Simulation summary

* MgYPd (0 0 1) surface in Pnma, #62, 12.8 Å thick layer: HSE calculated energy gap 0.00 eV
* Au4ZnGe (1 0 0) surface in Fddd, #70, 9.4 Å thick layer: DFT-LDA calculated energy gap 0.00 eV
* GeSiC in I-4m2, #119: r2SCAN+D3(BJ) calculated energy gap 0.00 eV
* RhAu4 (1 0 1) surface in I4/m, #87, 10.2 Å thick layer: HSE calculated energy gap 0.00 eV
* Sn5HgSe6 (0 1 0) surface in C2/m, #12, 12.5 Å thick layer: HSEsol (remark: doubtful) calculated energy gap 0.78 eV
* wilkmanite (Ni3Se4), (0 0 1) slab, 10.5 Å thick layer: r²SCAN calculated energy gap 0.00 eV [experiment: bulk Ni3Se4 (C2/m): band gap = 0 eV (metallic, no gap)]
* Ir4Ni (10-11) surface in R-3m, #166, 7.0 Å thick layer: HSE calculated energy gap 0.00 eV
* Ba3Cu2O6 in I4/mmm, #139: PBEsol+DMFT calculated energy gap 0.00 eV
* V3Ag2 in I4/mmm, (110) surface, 8.5 Å film: BEEF-vdW calculated energy gap 0.00 eV
* Cu2GeTeSe2 in Cmc2_1, #36: HSE calculated energy gap 0.76 eV
* Nb2Ru2Al in C2/m: HSE calculated energy gap 0.00 eV
* TaNbNi2Si2 in Pmn2_1, #31: r²SCAN calculated energy gap 0.00 eV
* RbSrCl3 in Pnma, #62: HSE calculated energy gap 6.63 eV
* Sr4Ir4Ga2SiGe in I4mm, #107: vdW-DF-cx calculated energy gap 0.00 eV
* Ca4PBr5 (0 1 0) surface in C2/m, #12, 4.2 Å thick layer: GGA-PBEsol calculated energy gap 1.82 eV
* Cs3RbGe2Cl6Br2 in Amm2: GW (G0W0 from PBE) calculated energy gap 2.75 eV
* CsKNaP in P-3m1, #164: r2SCAN+D3(BJ) calculated energy gap 0.88 eV
* LaAg2CdIn in P4/mmm, #123: vdW-DF3-opt1 calculated energy gap 0.00 eV
* PdPtGe in P3m1: r²SCAN calculated energy gap 0.00 eV
* Ca4S3 (10-11) surface in R-3m, #166, 3.4 Å thick layer: DFT-LDA calculated energy gap 0.00 eV
* Hf3ZrCN2 in R3m, (11-20) surface, 6.4 Å film: DFT-LDA calculated energy gap 0.00 eV
* Ti3Zn2O in P4132, (001) surface, 5.1 Å film: HISS calculated energy gap 0.00 eV
* Ba2SrMg3O6 in C2, #5: HSE calculated energy gap 4.71 eV
* BaAlGeF in P4/nmm, #129: HSE (remark: doubtful: the run may have ended in a false, metastable or unconverged electronic or spin state) calculated energy gap 0.21 eV